Calculated properties

r2SCAN meta-GGA predicts that monoclinic MoBiO4Br (C2/m, monoclinic) has a distance to the next valence band of 0.18 eV.
r2SCAN meta-GGA predicts that Ca2Cu5Al5 (Pmmm) has a bulk modulus of 92 GPa.
r2SCAN meta-GGA gives monoclinic ZrHf5C6 (C2/m, monoclinic) a formation energy of -1.07 eV/atom.
r2SCAN meta-GGA gives triclinic Li6Ac2O7 (P-1, triclinic) an electron effective mass of 1.50 m_e.
r2SCAN meta-GGA predicts that tetragonal Mo2Si (I4/mcm, tetragonal) has an absorption of a small sphere in water (400 to 700 nm) of 12 μm²/μm³ and an absorption of a small sphere in water (700 to 1350 nm) of 4.5 μm²/μm³.
r2SCAN+U+rVV10 gives hexagonal TiBr2 (P63mc, hexagonal) a volume of 27.3 Å³/atom.
When GeO2 (P42/mnm) is measured, the electronic permittivity is 4.4 (along c). When GeO2 (amorphous) is measured, the refractive index is 1.6 (glass). When GeO2 (hexagonal, P3121) is measured, the size of the birefringence is 0.04. r2SCAN shifted to the HSE06 gap predicts that triclinic GeO2 (P1, triclinic) has a refractive index at long wavelengths of 1.58, an electronic permittivity of 2.50, a refractive index at 589 nm of 1.60, a birefringence at long wavelengths of 0.019, a birefringence at 589 nm of 0.020 and a Abbe number of 50.
r2SCAN meta-GGA gives monoclinic BiIn2Ca8 (C2/m, monoclinic) a field gradient Vzz (In) of -9.06 ×10²¹ V/m², a field gradient's asymmetry (In) of 0.49, a quadrupole coupling size (In) of 169 MHz, a highest NQR line (In) of 27.6 MHz, a field gradient Vzz (Bi) of -13.1 ×10²¹ V/m² and a field gradient's asymmetry (Bi) of 0.74.